DFT results

1T-platinum disulfide (under biaxial strain of -3.6% in the (0001) plane, other dimensions fixed) was studied in GFN1-xTB (tight binding), where its min. optical phonon freq. at Γ (imag. as negative) equals -295.0 cm⁻¹.
Within CHGNet 0.3.0 (machine-learned potential), palladium ditelluride [P-3m1, trigonal] ((0001)-plane biaxial strain: +1.2%) is found to have a min. optical phonon freq. at Γ (imag. as negative) of 75.74 cm⁻¹.
Within optB88-vdW, NbW [Cmmm, orthorhombic] (uniaxial strain ε = -1.5% along [010]) is found to have a min. optical phonon freq. at Γ (imag. as negative) of 156.3 cm⁻¹.
Within PET-OMAD-S (machine-learned potential), ordered Ti0.5Zr0.5N [P-6m2, hexagonal] is found to have a min. optical phonon freq. at Γ (imag. as negative) of 200.3 cm⁻¹.
Within DFT-PBEsol, B4P2AsSb [Cm] is found to have a min. optical phonon freq. at Γ (imag. as negative) of 132.1 cm⁻¹.
Within DFT-r2SCAN, SrAu5 [P6/mmm, hexagonal] is found to have a min. optical phonon freq. at Γ (imag. as negative) of 42.19 cm⁻¹.
wurtzite zinc selenide was studied in DFT-r2SCAN, where its min. optical phonon freq. at Γ (imag. as negative) equals 54.57 cm⁻¹, its average high-frequency dielectric constant equals 6.301 and its long-wavelength refractive index n∞ averaged over polarisation directions equals 2.510. As measured, ZnSe (F-43m) has an electronic permittivity of 6.2 and a refractive index of 2.4 (infrared).
Within PET-OMAD-S (machine-learned potential), RuNi [P4/mmm, tetragonal] (sheared by +1.5% between the [001] and [100] axes) is found to have a min. optical phonon freq. at Γ (imag. as negative) of 193.4 cm⁻¹.